| formula | symmetry | system | measured | functional | remark | calculated minimum direct band gap [eV] |
|---|---|---|---|---|---|---|
| h-scandium(III) nitride | - | - | ScN (rock-salt, Fm-3m): smallest direct gap 2.1 eV | DFT (PBE) | - | 1.174 |
| KInS2 | I-42d | (110) surface, 5.1 Å film | - | HSE06@PBE | - | 3.805 |
| BiYO2Te | I4mm | (100) surface, 7.8 Å film | - | r2SCAN+SOC | - | 1.290 |
| lead dibromide | Cmce | two-dimensional crystal, 4 monolayers | bulk PbBr2 (Pnma): band gap 4.1 eV (8 K, two-photon excitation spectroscopy) | HSE06@PBE | - | 3.441 |
| ordered Ga₀.₂Al₀.₈As(100) surface | Imm2 | d_slab = 4.0 Å | - | HSE06@PBE | - | 2.535 |
| ordered Sc₀.₈In₀.₂N(010) surface | Immm | d_slab = 4.6 Å | - | rev-vdW-DF2 | - | 1.081 |
| Li₃AuS₂ | Ibam | - | - | DFT (PBEsol) | - | 1.867 |
| chalcopyrite AGS(110) surface | I4̄2d | d_slab = 8.0 Å | bulk AgGaS2 (chalcopyrite, I-42d): band gap 2.6 eV (direct, approximate) | PBE0@PBE | - | 3.693 |
| wurtzite gallium monoarsenide(112̄0) surface | P6₃mc | d_slab = 10.2 Å | bulk GaAs (cubic, F-43m): band gap 1.42 eV (direct) | PBE0@PBE | - | 2.601 |
| digallium tetrachloride | Pnna | - | - | DFT (r2SCAN) | - | 4.220 |
| ordered Si₀.₅Ge₀.₅ | P3m1 | - | - | rev-vdW-DF2 | - | 0.925 |
| ZrPtSe₂Te₂ | Pm | two-dimensional crystal, 1L | - | r2SCAN+rVV10 | - | 0.698 |
| SnP₂S₆ | R3 | two-dimensional crystal, 2 monolayers | - | HSE06@PBE | - | 2.207 |
| gallium monotelluride | R3m | two-dimensional crystal, 4 monolayers | GaTe (P63/mmc): smallest direct gap 1.45 eV (film, optical transmission) | HSE06@PBE | - | 1.391 |
| ordered Hg₀.₅Zn₀.₅F₂(100) surface | Cmmm | d_slab = 14.0 Å | - | DFT (LDA) | - | 1.280 |
| Sc3AlIn2N6 | C2/m | (100) surface, 14.1 Å film | - | DFT (PBE) | doubtful: the gap is so narrow that the bands may be crossed or inverted | 0.131 |